Calculated properties

r2SCAN+rVV10 run on AsTe(210) (Fm-3m, #225) finished: workfunction = 4.44 eV
LDA run on B2 RhY(211) finished: surface energy γ = 1.61 J m⁻²
r2SCAN run on MoTi2Zn (P4/mmm, #123) finished: formation energy per atom = -0.21 eV per atom
r2SCAN run on DySiTi (P4/nmm, #129) finished: average energy of a set of vacancies = 2.49 eV
HSE06 run on As2Cs2Si (Ibam, #72) finished: theoretical lowest direct bandgap = 2.23 eV
PBEsol run on SbTe4Y5 (I4/m, #87) finished: shear modulus G = 28 GPa, modulus of elasticity in tension = 74 GPa
r2SCANh run on In2O7V2 (C2/m, #12) finished: theoretical band-gap energy = 1.41 eV
TASK run on Ag2GaBS4 (I-4) finished: theoretical difference between the minimum direct gap and the fundamental gap with the TASK functional = 0.14 eV
r2SCAN run on HoCo2Ge2 (I4/mmm) (remark: 4f moments left out) finished: largest local moment = 0.90 μ_B, Js = 0.00 T, unsigned degree of spin polarisation at EF = 0.00 %, E(lowest non-FM order) − E(FM) = -27 meV per magnetic atom [expt.: saturation moment per atom 1.78 μB (in a saturating field, along c, 1.85 K, SQUID magnetization isotherm up to 70 kOe)]
r2SCAN run on AuLa (Pnma, #62), neutral V_La defect finished: vacancy-induced change in total magnetic moment = 0.00 μ_B
DD-RSH-CAM run on BiHg4S2Cl5 (P21) finished: theoretical fundamental gap at the DD-RSH-CAM level = 3.80 eV [expt.: band gap 2.52 eV (powder, diffuse reflectance)]
r2SCAN run on O2Sm2Te (I4/mmm, #139) finished: shear modulus G = 41 GPa, modulus of elasticity in tension = 105 GPa